rhombohedral KRuS3 in No. 166 by r2SCAN meta-GGA => density 3.423 g cm⁻³, mean nearest-neighbor separation 2.515 angstrom, cell parameter a 6.340 angstrom, cell parameter along the c axis 19.77 angstrom, average distance from the K site to its 7 nearest neighbors 3.294 angstrom
cubic HfPbPd in No. 216 by r2SCAN meta-GGA => theoretical lowest direct band-gap energy E_dir 1.468 eV
rhombohedral elemental tin in No. 166 by DFT (PBEsol) => DOS within ~0.2 eV of E_F 0.538 states/eV per atom, mean carrier speed at the Fermi energy 12.56 10⁵ m/s
orthorhombic Al5As2N2P in No. 44 by r2SCAN meta-GGA => DOS within ~0.2 eV of E_F 0.021 states/eV per atom
B20 chromium monogermanide in No. 198, -2% biaxial strain in the (001) plane by DFT (PBEsol) => density 8.174 g cm⁻³, mean nearest-neighbor separation 2.363 angstrom, minimum first-shell coordination distance d_min of Ge 2.363 angstrom, first-shell Ge bond distance (max.) 2.936 angstrom, out-of-plane strain normal to (001) 1.534 %
MoS3TeW, 2D slab, +1.6% biaxial strain in its plane by DFT (PBEsol) (remark: doubtful) => CBM depth below vacuum 4.60 eV
monoclinic Ge5Te7 in No. 12 by vdW-DF-cx (remark: doubtful) => DOS within ~0.4 eV of E_F 0.554 states/eV per atom
Ni4In3Sn3 in P2/c by DFT-LDA (remark: doubtful: it includes the strain energy of another functional's geometry) => formation energy from the elements -0.07 eV/atom
tetragonal AuRhTa in No. 107, -3.6% biaxial strain in the (001) plane by vdW-DF2 => DOS within ~0.2 eV of E_F 0.672 states/eV per atom, mean carrier speed at the Fermi energy 3.616 10⁵ m/s
trigonal As2F6H8Ti in No. 164 by HSE06+D3 (remark: doubtful) => harmonic mean of the directional hole effective masses 1.639 mₑ
C10H6Te2 in P-1, -1.2% biaxial strain in the (001) plane by M06-HF => theoretical lowest direct band-gap energy E_dir 7.984 eV
HgZn4S2Te3 in R3m by PET-OMAD-S (machine-learned potential) => cell volume per atom 25.5 Å³/atom
orthorhombic C4H12CdI2N4O4 in No. 43 by DD-r²SCANH => theoretical band gap 6.54 eV
triclinic C6H8N10O10 in No. 2, at 3 GPa by HSE06+D3 => cell parameter a 6.483 angstrom, b-axis length 6.542 angstrom, cell parameter along the c axis 7.796 angstrom, density 2.074 g cm⁻³, mean nearest-neighbor separation 1.200 angstrom, minimum first-shell coordination distance d_min of H 1.018 angstrom; vs lab value: C6H8N10O10 (P-1): a = 6.713, b = 6.77, c = 8.138 Å (173 K, X-ray diffraction, on the paper's own axes)
tetragonal ordered Mg0.2Cd0.8Se in No. 82 by r2SCAN meta-GGA => theoretical band gap 1.46 eV
monoclinic GeN8PbSi4 in No. 6 by WC => average electron effective mass 0.59 mₑ